Computed values

r2SCAN+rVV10 run on orthorhombic As2O5 finished: volume = 12.1 Å³ per atom [measured: volume = 12.07 Å³/atom (diffraction)]
r2SCAN run on PbLa2ZrO7(101) surface (Imma, No. 74) finished: surface energy = 1.15 J/m²
r2SCAN run on InSi24Sb8 (P-3m1, No. 164) finished: net moment = 0.00 μB per atom
r2SCAN run on Ba5Ru4O15 (R-3m) finished: volume = 14.7 Å³ per atom
r2SCAN run on L12 TiIr3 (Pm-3m) finished: spin polarisation of the current, negative for the minority spin = 0.00 %, lowest plasma frequency of any direction = 5.88 eV, highest plasma frequency of any direction = 5.88 eV, resistivity times mean free path = 8.1 10⁻¹⁶ Ω m², resistivity times mean free path, along the best axis = 8.1 10⁻¹⁶ Ω m², resistivity times mean free path, along the worst axis = 8.1 10⁻¹⁶ Ω m²
the study of doping limits (r2SCAN+rVV10, against HSE06's band edges) run on Hf2TeS3 (P-3m1) finished: p-type doping limit above the valence-band top = 0.26 eV, n-type doping limit below the conduction-band bottom = -1.31 eV
r2SCAN run on BiMgSbO6 (P42nm), (210) surface (remark: may be polar) finished: surface energy = 1.29 J/m²
r2SCAN+rVV10 run on Ba2TeS (R-3m, No. 166) finished: density = 4.80 g/cm³, energy above competing phases = 31 meV/atom, cohesive energy = 4.76 eV/atom